formula; symmetry; theory; result; expt.
ordered BeSiAs0.5P1.5; C2, #5; r2SCAN meta-GGA; calculated smallest valence-to-conduction band separation at the same k-point 1.41 eV; -
TlTaWMoSe6; P-6, #174; HSE06 hybrid DFT; "calculated smallest valence-to-conduction band separation at the same k-point 1.44 eV; calculated energy gap including spin-orbit interaction 0.97 eV"; -
Na2SrAl2SiO4(PO4)2; I4_1/acd, #142; HSE06 hybrid DFT; calculated smallest valence-to-conduction band separation at the same k-point 6.99 eV; -
double perovskite Sr2CaTeO6; -; HSE06 hybrid DFT; "calculated smallest valence-to-conduction band separation at the same k-point 5.57 eV; D_calc 5.24 g/cm³; energy relative to competing phases -32 meV/atom"; -
Zn8Al8BiAs7S8; Cm, #8; r2SCANh; "calculated smallest valence-to-conduction band separation at the same k-point 0.97 eV; calculated energy gap including spin-orbit interaction 0.67 eV; D_calc 4.14 g/cm³; energy relative to competing phases 49 meV/atom"; -
ordered Mg0.25Hg0.75Te; P-43m, #215; r2SCANh; "calculated smallest valence-to-conduction band separation at the same k-point 0.81 eV; D_calc 6.79 g/cm³; energy relative to competing phases 11 meV/atom"; -
hexagonal Y2O2S; P-3m1, #164; HSE06 hybrid DFT; "calculated smallest valence-to-conduction band separation at the same k-point 4.40 eV; calculated energy gap including spin-orbit interaction 4.11 eV"; band gap = 4.6 eV
InP; -; HSE06 hybrid DFT; "calculated smallest valence-to-conduction band separation at the same k-point 1.42 eV; calculated energy gap including spin-orbit interaction 1.39 eV"; band gap = 1.3 eV (300 K), band gap = 1.35 eV (sphalerite, at Γ)
NaTa(BO3)2; R-3, #148; HSE06 hybrid DFT; calculated smallest valence-to-conduction band separation at the same k-point 6.03 eV; -
Cs7MgTe5F23; P-1, #2; HSE06 hybrid DFT; calculated smallest valence-to-conduction band separation at the same k-point 2.81 eV; -
Cu2HgSiSe3S; Cm, #8; HSE06 hybrid DFT; "calculated smallest valence-to-conduction band separation at the same k-point 1.08 eV; calculated energy gap including spin-orbit interaction 1.04 eV"; -
P-Cu2WS4; -; r2SCAN meta-GGA; calculated smallest valence-to-conduction band separation at the same k-point 1.95 eV; -
Mg10In2O13; P-1, #2; HSE06 hybrid DFT; calculated smallest valence-to-conduction band separation at the same k-point 5.10 eV; -
MgInI3; Cmcm, #63; HSE06 hybrid DFT; "calculated smallest valence-to-conduction band separation at the same k-point 3.55 eV; calculated energy gap including spin-orbit interaction 3.09 eV"; -
LiAsTeO6; P312, #149; HSE06 hybrid DFT; "calculated smallest valence-to-conduction band separation at the same k-point 4.95 eV; calculated energy gap including spin-orbit interaction 4.73 eV"; -
RbKPdTeO5; P2_1/m, #11; HSE06 hybrid DFT; calculated smallest valence-to-conduction band separation at the same k-point 3.54 eV; -
Mg3WN4; Pmc2_1, #26; HSE06 hybrid DFT; calculated smallest valence-to-conduction band separation at the same k-point 4.57 eV; -
CsNaSbClF6; Cmc2_1, #36; HSE06 hybrid DFT; "calculated smallest valence-to-conduction band separation at the same k-point 5.46 eV; calculated energy gap including spin-orbit interaction 5.44 eV"; -
ZrO2; Pbcn, #60; r2SCAN meta-GGA; calculated smallest valence-to-conduction band separation at the same k-point 4.85 eV; ZrO2 (monoclinic, P21/c): smallest direct gap = 5.3 eV (electron energy loss spectroscopy)
KCuTe; P6_3/mmc, #194; HSE06 hybrid DFT; calculated smallest valence-to-conduction band separation at the same k-point 1.66 eV; -
LaAlN2; P3_121, #152; HSE06 hybrid DFT; calculated smallest valence-to-conduction band separation at the same k-point 3.93 eV; -
tetragonal HfO2; -; HSE06 hybrid DFT; calculated smallest valence-to-conduction band separation at the same k-point 6.45 eV; HfO2 (monoclinic, P21/c): smallest direct gap = 5.61 eV (powder, 300 K, diffuse reflectance)
Ge12O3N14; Cm, #8; HSE06 hybrid DFT; calculated smallest valence-to-conduction band separation at the same k-point 3.70 eV; -
SrPtO3; Pnma; HSE06 hybrid DFT; calculated smallest valence-to-conduction band separation at the same k-point 3.06 eV; -